DFT results

Zn₂MoWS₈ [P2] / SCAN+rVV10 / V/N: 20.3 Å3/atom
Pd₅Zn [P-62m] / PBEsol / V/N: 14.4 Å3/atom
GeSi3C6 [Cm], at 10 GPa / PET-OMAD-S (machine-learned potential) / V/N: 9.3 Å3/atom
CoBiS [Pmn2₁] / rev-vdW-DF2 / V/N: 18.2 Å3/atom
TeSe₃ [R-3c] / PBEsol / V/N: 23.5 Å3/atom
Ti₃FeRh₂ [P4/mmm] / HSE06 / V/N: 14.0 Å3/atom
ordered Hf₀.₇₅Zr₁.₂₅Al [Cm] / HISS / V/N: 20.9 Å3/atom
Li₂Pb₂S₃ [C2/m] / PBEsol / V/N: 22.2 Å3/atom
AuGeAs₂ [C2/m], at 20 GPa / HSE06 / V/N: 16.8 Å3/atom
Fe₇Al₂ [P-3m1], at 3 GPa / r2SCAN+rVV10 / V/N: 11.7 Å3/atom
Sc₂Pt₂Zn [C2/m] / r2SCAN / V/N: 18.0 Å3/atom
LaNdIn₂O₂ [Imma] / SevenNet-0 (machine-learned potential) / V/N: 23.2 Å3/atom
Zr₆AuSn [Pm-3] / r2SCAN / V/N: 21.5 Å3/atom
tetradymite Te₂Bi₂S / HSE06+D3 / V/N: 31.4 Å3/atom [experiment: volume = 32.29 Å³/atom (diffraction)]
BeHg₃TeS₃ [R3m] / HSE06 / V/N: 24.7 Å3/atom
Ga₅AlN₆ [Cmmm], +1% biaxial strain in the (001) plane / GFN1-xTB (tight binding) / V/N: 11.0 Å3/atom
AgBTe₂ [C2/m] / LDA / V/N: 23.3 Å3/atom
ordered HfGe₀.₂₅Sn₀.₇₅ [P-43m] / PET-OMat-S (machine-learned potential) / V/N: 33.3 Å3/atom
Tl₂ZnF₄ [I4/mmm] / PBEsol / V/N: 16.5 Å3/atom
Rb2HOCl [P21/m] / MACE-MPA-0 (machine-learned potential) / V/N: 25.5 Å3/atom
ordered Ge₀.₁₂₅Si₀.₈₇₅ [Cm] / HSE06 / V/N: 20.4 Å3/atom
Ta2Si [I4/mcm], +1.5% biaxial strain in the (001) plane / PBEsol / V/N: 16.1 Å3/atom
CaZn₂As₂ [P-3m1], -3% biaxial strain in the (0001) plane / PBEsol / V/N: 19.5 Å3/atom [experiment: unstrained CaZn2As2 (P-3m1): volume = 21.03 Å³/atom (diffraction)]
HgF2 [Fm-3m] / PBEsol / V/N: 14.2 Å3/atom [experiment: volume = 14.17 Å³/atom (diffraction)]
HgCd4STe4 [R3m], +0.8% biaxial strain in the (0001) plane / HSE06 / V/N: 33.6 Å3/atom
Sc5GaN6 [P2/m] / PBEsol / V/N: 10.9 Å3/atom
Lu2WO6 [I-42m] / r2SCAN / V/N: 13.5 Å3/atom [experiment: Lu2WO6 (P2/c): volume = 11.96 Å³/atom (300 K, diffraction)]
Na₂PtSe₂ [Cmc2₁], +2.4% uniaxial strain along [010] / LDA / V/N: 21.4 Å3/atom
V6ZnSb [Pm-3] / r2SCAN / V/N: 14.1 Å3/atom
Sc₂IrCu [Fm-3m] / PET-OMAD-S (machine-learned potential) / V/N: 16.3 Å3/atom
TaAl [I4₁/amd] / mBEEF / V/N: 16.2 Å3/atom
SrMg₂Cu [R3m] / PBEsol / V/N: 26.2 Å3/atom